According to r2SCAN meta-GGA, Cu2Ac2O5 (P42/mmc, no. 131) has a volume per atom of 13.6 Å³ per atom.
According to r²SCAN+rVV10, Na2H2S3O10F2 (C2, no. 5) has a volume per atom of 14.3 Å³ per atom.
According to r²SCAN+rVV10, Ba2HfTiSe6 (Cm) has a volume per atom of 27.2 Å³ per atom.
According to r2SCAN meta-GGA, Al2BeSiN4 (Pc, no. 7) has a volume per atom of 9.3 Å³ per atom.
At the r2SCAN meta-GGA level, La2MnFeSi2 (P-4m2) shows a volume per atom of 21.4 Å³ per atom.
Experimentally, CsGaTe2 (C2/c) has a volume of 38.40 Å³/atom (diffraction). According to r2SCAN meta-GGA, CsGaTe2 (I-4m2) has a volume per atom of 36.9 Å³ per atom.
According to r²SCAN+U, VCoO3 (Cmcm, no. 63) has a volume per atom of 14.1 Å³ per atom.
At the r²SCAN+rVV10 level, BiTlO2 (P21/m, no. 11) shows a volume per atom of 20.0 Å³ per atom.
At the DFT (PBE) level, AuMgBa (Pnma, no. 62) shows a volume per atom of 29.9 Å³ per atom.
According to HSE06+D3, Cu3BI6 (P1, no. 1) has a volume per atom of 28.2 Å³ per atom.
At the r2SCAN meta-GGA level, PbEuTi2O6 (Cmmm) shows a volume per atom of 12.0 Å³ per atom.
At the r²SCAN+rVV10 level, PdK2S6 (P42/m, no. 84) shows a volume per atom of 23.7 Å³ per atom.
According to r2SCAN meta-GGA, Ru5Li3Si2 (I4/mmm, no. 139) has a volume per atom of 12.2 Å³ per atom.
At the r²SCAN+rVV10 level, Mg3SbAs (C2/c) shows a volume per atom of 25.6 Å³ per atom.
According to DFT (PBE), Mg7Dy (R-3m, no. 166) (treated as non-magnetic) has a volume per atom of 24.0 Å³ per atom.
According to DFT (PBE), ZnRhTi6 (Pm-3, no. 200) has a volume per atom of 16.0 Å³ per atom.
According to DFT (PBE), VLu6Sb2 (P-62m, no. 189) has a volume per atom of 26.1 Å³ per atom.
Experiment gives TlAlF4 (P4/mmm) a volume of 14.36 Å³/atom (diffraction). According to r2SCAN meta-GGA, thallium tetrafluoroaluminate (C2/c, no. 15) has a volume per atom of 13.6 Å³ per atom.
According to r2SCAN meta-GGA, Li2BC3N3 (Pmmn, no. 59) has a volume per atom of 14.6 Å³ per atom.
Experimentally, K2S2O8 (P-1) has a volume of 14.60 Å³/atom (diffraction). At the r2SCAN meta-GGA level, potassium peroxodisulfate (P-1, no. 2) shows a volume per atom of 15.1 Å³ per atom.
At the r2SCAN meta-GGA level, KB2H7 (Imm2, no. 44) shows a volume per atom of 11.8 Å³ per atom.
According to r²SCAN+U, Ni2BaTeO6 (P-31m, no. 162) has a volume per atom of 15.5 Å³ per atom.
At the r²SCAN+U level, MnFe2V3O12 (Cc) shows a volume per atom of 10.4 Å³ per atom.
At the r2SCAN meta-GGA level, BaBO2Cl (P21) shows a volume per atom of 19.1 Å³ per atom.